Computed values

monoclinic C$_2$H$_3$N (#14) | r2SCAN+D3(BJ)-ATM | conduction-band effective mass 2.08 mₑ
triclinic C$_8$H$_{16}$N$_2$O$_8$S$_2$ (#2) | r2SCAN+D3(BJ) | volume per atom 8.9 Å³ per atom [experiment: volume 9.32 Å³/atom (295 K, diffraction)]